Within DFT-HSE06, RbK2Mg2Cl7 (I4/mmm) is found to have a calculated minimum direct energy gap of 6.51 eV and a calculated SOC-corrected band gap of 6.18 eV.
Within DFT-HSE06, Sr3Al3TaSi2O14 (P321) is found to have a calculated minimum direct energy gap of 6.46 eV, a calculated SOC-corrected band gap of 6.38 eV and a calculated direct band gap with SOC of 6.43 eV.
Rb₅SbO₅ (#5) was studied in DFT-HSE06, where its calculated minimum direct energy gap equals 2.94 eV, its calculated SOC-corrected band gap equals 2.75 eV and its calculated direct band gap with SOC equals 2.94 eV.
Within DFT-r2SCAN, NaPa₂UO₈ (#22) is found to have a calculated minimum direct energy gap of 1.05 eV and a calculated SOC-corrected band gap of 0.70 eV.
In experiments on HfTiO4 (orthorhombic, Pbcn), the optical gap is 3.42 eV (nanostructure, nanocrystalline sputtered film, allowed indirect transition, optical transmission). hafnium titanate (HfTiO₄) (#2) was studied in DFT-HSE06, where its calculated minimum direct energy gap equals 5.04 eV, its calculated SOC-corrected band gap equals 4.91 eV and its calculated direct band gap with SOC equals 5.04 eV.
α-cadmium metaphosphate was studied in DFT-HSE06, where its calculated minimum direct energy gap equals 6.06 eV and its calculated SOC-corrected band gap equals 6.06 eV.
As measured, Ag2HgI4 (I-4) has a band gap of 2.45 eV (nanostructure, diffuse reflectance). Within DFT-HSE06, silver tetraiodomercurate (Ag₂HgI₄) (#111) is found to have a calculated minimum direct energy gap of 2.03 eV, a calculated SOC-corrected band gap of 1.74 eV and a calculated direct band gap with SOC of 1.74 eV.
Within DFT-HSE06, BaCaAsI (R3m) is found to have a calculated minimum direct energy gap of 2.15 eV, a calculated SOC-corrected band gap of 1.88 eV and a calculated direct band gap with SOC of 2.12 eV.
Experiment gives CaFeOSe (Cmc21) a band gap of 2.11 eV (polar orthorhombic layered polymorph (Cmc21), powder, diffuse reflectance UV-visible spectroscopy). Within DFT-HSE06, CaFeOSe (#36) is found to have a calculated minimum direct energy gap of 3.10 eV.
Within GW (G₀W₀@r2SCAN), TiP₂S₆ (#43) is found to have a calculated minimum direct energy gap of 2.64 eV, a quasiparticle renormalization factor Z at the VBM of 0.73 and a quasi-particle pole strength at the conduction band bottom of 0.68.
Within DFT-HSE06, Mn₂ZrWO₈ (#65) is found to have a calculated minimum direct energy gap of 2.64 eV and a calculated SOC-corrected band gap of 2.64 eV.
Within DFT-HSE06, Co₂PaUO₈ (#119) is found to have a calculated minimum direct energy gap of 2.48 eV and a calculated SOC-corrected band gap of 2.00 eV.
Within DFT-HSE06, Fr₂TlInCl₆ (#225) is found to have a calculated minimum direct energy gap of 4.00 eV, a calculated SOC-corrected band gap of 3.19 eV and a calculated direct band gap with SOC of 3.91 eV.
Within DFT-HSE06, Bi₂MnCl₈ (#12) is found to have a calculated minimum direct energy gap of 3.50 eV and a calculated SOC-corrected band gap of 2.67 eV.
Within GW (G₀W₀@r2SCAN), neodymium oxybromide (NdOBr) (#129) (remark: 4f levels left out) is found to have a calculated minimum direct energy gap of 6.74 eV, a quasiparticle renormalization factor Z at the VBM of 0.79 and a quasi-particle pole strength at the conduction band bottom of 0.83.
MgGaBr₃ (#62) was studied in DFT-HSE06, where its calculated minimum direct energy gap equals 3.91 eV and its calculated SOC-corrected band gap equals 3.28 eV.
Fe3(PO4)4 (P21/c) was studied in DFT-HSE06, where its calculated minimum direct energy gap equals 0.48 eV.
C20H18Fe3N4O18 (P-1) was studied in DFT-HSE06, where its calculated minimum direct energy gap equals 1.77 eV.
Measurements on Li2BaGeS4 (I-42m) find a band gap of 3.66 eV (powder) and a band gap of 3.66 eV (tetragonal). Li2BaGeS4 (I-42m) was studied in DFT-HSE06, where its calculated minimum direct energy gap equals 3.25 eV and its calculated SOC-corrected band gap equals 3.25 eV.
Within r2SCAN+rVV10, Rb2TeS2 (Cmc21) is found to have a calculated minimum direct energy gap of 1.43 eV and a calculated SOC-corrected band gap of 1.35 eV.
RbMoO₂F₃ (#74) was studied in DFT-r2SCAN, where its calculated minimum direct energy gap equals 3.94 eV.
Within DFT-HSE06, Ba2CoBr6 (P21/c) is found to have a calculated minimum direct energy gap of 3.85 eV.
Tl2AgCaBr5 (Cmc21) was studied in r2SCAN+rVV10, where its calculated minimum direct energy gap equals 3.24 eV and its calculated SOC-corrected band gap equals 2.78 eV.
TlBS₃ (#9) was studied in DFT-HSE06, where its calculated minimum direct energy gap equals 3.00 eV, its calculated SOC-corrected band gap equals 2.42 eV and its calculated direct band gap with SOC equals 2.85 eV.